First-principles data

When Bi3Gd5 (P63/mcm, no. 193) is calculated with r2SCAN, the calculated band gap is 0.00 eV.
When Ga6PdLa (P4/mmm, no. 123) is calculated with Meep, on r2SCAN, the wire-grid polarisation extinction ratio for 193 nm light is 12.0 dB and the 193 nm transmittance as a wire-grid polarizer is 28 %.
We ran linear response in r2SCAN on Er5BS4 (I4/m, no. 87) and found that its electron-phonon coupling parameter λel-ph is 0.32.
As measured, Ag8SiS6 (Pna21) has a volume of 19.59 Å³/atom (diffraction). When orthorhombic Ag8SiS6 is calculated with r2SCAN, the atomic volume is 19.8 Å^3/atom.
When TaN (phase not stated) is measured, the formation enthalpy is -58.2 kcal/mol (298 K). We ran r2SCAN on epsilon-TaN (P-62m, no. 189) and found that its formation energy from the elements is -1.36 eV atom⁻¹.
In experiments on Nb3P (P42/n), the density is 7.875 g/cm³ (X-ray). When Nb3P (P42/n) is calculated with r2SCAN, the theoretical density is 7.82 g/cm³, the E_compound − E_competing phases is -30 meV/atom, the cohesive energy per atom is 6.40 eV atom⁻¹ and the electronic density of states at the Fermi level N(EF) is 0.63 per eV per atom.
When Ag2ZnSiTe2S2 (C2) is calculated with HSE06, the formation energy from the elements is -0.41 eV atom⁻¹.
When Cu2Te (phase not stated) is measured, the density is 7.27 g/cm³ and the cohesive energy is 3.18 eV per atom (heats of formation). We ran r2SCAN+rVV10 on Cu2Te (C2/m) and found that its theoretical density is 7.51 g/cm³, its E_compound − E_competing phases is 13 meV/atom, its cohesive energy per atom is 3.62 eV atom⁻¹ and its electronic density of states at the Fermi level N(EF) is 0.23 per eV per atom.
We ran r2SCAN+rVV10 on Ca2Bi (I4/mmm) and found that its theoretical density is 4.91 g/cm³, its E_compound − E_competing phases is -6 meV/atom and its cohesive energy per atom is 3.26 eV atom⁻¹.
When ordered Mg0.25Cd0.75Se (I-42m, no. 121) is calculated with r2SCAN, the atomic volume is 28.2 Å^3/atom.
We ran r2SCAN+rVV10 on BaInAs (P4/nmm) and found that its theoretical density is 5.25 g/cm³, its E_compound − E_competing phases is 135 meV/atom, its cohesive energy per atom is 3.53 eV atom⁻¹ and its electronic density of states at the Fermi level N(EF) is 0.24 per eV per atom.
We ran optB86b-vdW on NaCu2Te2 (P-3m1) and found that its calculated band gap is 0.00 eV.